How well do first-principles methods describe cubic perovskite SrFeO3 (Pm-3m)?

Bulk modulus
- calculated, PBE: 149.1 GPa
- calculated, PBEsol: 168.8 GPa
- calculated, r²SCAN+rVV10: 161 GPa
- calculated, SevenNet-0 (machine-learned potential): 116.3 GPa
- calculated, PET-OMat-S (machine-learned potential): 127.7 GPa
- calculated, HISS: 176.7 GPa
- calculated, r2SCAN: 156 GPa
- calculated, HSE06: 167.8 GPa
- calculated, r²SCAN+U: 165 GPa
- expt.: 146 GPa

Density
- calculated, PBE: 5.61 g/cm³
- calculated, PBEsol: 5.816 g/cm³
- calculated, r²SCAN+rVV10: 5.72 g/cm³
- calculated, HSE06: 5.64 g/cm³
- calculated, r2SCAN: 5.66 g/cm³
- calculated, r²SCANh: 5.68 g/cm³
- calculated, r²SCAN+U: 5.57 g/cm³
- expt.: 5.488 g/cm³ (perovskite, from unit-cell volume)

Highest zone-center phonon (calculated without LO-TO splitting)
- calculated, r2SCAN: 535.9 cm⁻¹
- calculated, PET-OMat-S (machine-learned potential): 522.1 cm⁻¹
- calculated, rVV10+U: 511.9 cm⁻¹
- calculated, PBEsol: 538.4 cm⁻¹
- calculated, HISS: 553.3 cm⁻¹
- calculated, MACE-MPA-0 (machine-learned potential): 409.8 cm⁻¹
- calculated, HSE06: 534.4 cm⁻¹
- calculated, SOGGA: 545.8 cm⁻¹
- calculated, SevenNet-0 (machine-learned potential): 462.2 cm⁻¹
- calculated, HSE12: 547.7 cm⁻¹
- calculated, vdW-DF: 486.6 cm⁻¹
- expt.: 559 cm⁻¹ (cubic perovskite, 300 K, far-infrared ellipsometry)

Lattice constant a
- calculated, PBE: 3.852 Å
- calculated, PBEsol: 3.795 Å
- calculated, r2SCAN: 3.828 Å
- expt.: 3.85 Å (perovskite)
- expt.: 3.87 Å (perovskite)
- expt.: 3.869 Å (perovskite, cubic or pseudocubic cell)

Resistivity at 300 K
- calculated, PBEsol: 21 μΩ cm
- expt.: 1000 μΩ cm (cubic perovskite, 298 K)
- expt.: 2000 μΩ cm (300 K)

Net moment
- calculated, LDA+U: 0.826 μB/atom
- calculated, M06-SX: 0.8 μB/atom
- calculated, r²SCANh: 0.8 μB/atom
- calculated, r²SCAN+SOC: 0.782 μB/atom
- calculated, HSE06: 0.8 μB/atom
- calculated, PBEsol+SOC: 0.692 μB/atom
- calculated, r²SCAN-L: 0.706 μB/atom
- calculated, PBE: 0.696 μB/atom
- calculated, r2SCAN: 0.784 μB/atom
- calculated, PBEsol: 0.677 μB/atom
- calculated, MS-PBEl: 0.739 μB/atom
- calculated, HISS: 0.8 μB/atom
- calculated, LDA: 0.663 μB/atom
- calculated, optPBE-vdW: 0.691 μB/atom
- expt.: 0.7 μB (saturation moment per atom, in a saturating field, 4 K, pulsed-field magnetization along [111])